NbWCu2Rh2 [Imm2] by DFT-r2SCAN => heat of formation 0.0 eV per atom
ordered Mg₀.₅Zn₀.₅O [C2/m, #12], at 4 GPa by DFT-HSE06 => calculated direct gap E_g,dir 4.204 eV; vs lab value: Mg0.5Zn0.5O (alloy, P63mc): band gap = 4.5 eV (film)
Cs₃Rb₂CuBiSb [R3m, #160], at 6 GPa by DFT-PBEsol => m_e* 0.41 m₀
Co₂AlSi₂ [P3̄m1, #164] by r2SCAN+rVV10 => heat of formation -0.5 eV per atom
SrPdP [P6₃/mmc, #194] by DFT-r2SCAN => heat of formation -1.1 eV per atom
BaMg₂P₂ [I4/mmm, #139] by LMBJ => m_e* 0.35 m₀
InGa₃Sb₂As₂ [P3m1, #156], +1.2% uniaxial deformation along [11̄00] by DFT-PBEsol => V/N 27 Å3/atom
BaZn₂Bi₂ [P3̄m1, #164] by DFT-PBEsol => lattice parameter a 4.671 angstrom, c lattice constant 7.973 angstrom, density 7.562 g/cm^3, mean nearest-neighbour (NN) spacing 2.927 angstrom
TiPbC₂ [P3m1, #156] by r2SCAN+rVV10 => heat of formation 0.6 eV per atom
SrCu₂O₂ [I4₁/amd, #141] by DFT-HSE06 => V/N 15 Å3/atom
BaCo₂Si [P6₃/mmc, #194], -2.4% equibiaxial strain in (0001) by HSE12 => magnetic moment per atom 0.9 Bohr magnetons per atom
W₂Ti₂S₃Te₅ [P3m1, #156] by r2SCAN+rVV10 => heat of formation -0.6 eV per atom
Ti6MgS2 [P-62m] by DFT-r2SCAN => V/N 16 Å3/atom
MnAu4 [C2/m] by DFT-r2SCAN (remark: not the ground state) => density of states within about 0.4 eV of the Fermi energy 0.324 states/eV per atom, highest spin magnetic moment among all atomic sites 4.112 Bohr magnetons; vs lab value: MnAu4 (I4/m): ordered moment = 4.15 μB (for Mn, ordered alloy)
MnAu₈Cu₂ [C2/m, #12], -1.5% equibiaxial strain in (100) by HSEsol => magnetic moment per atom 0.4 Bohr magnetons per atom
Nb₅Cr₃ [P4/mmm, #123] by DFT-r2SCAN => density 8.315 g/cm^3, mean nearest-neighbour (NN) spacing 2.661 angstrom, lattice parameter a 3.114 angstrom, c lattice constant 12.78 angstrom, mean first-shell distance at the Nb site 2.897 angstrom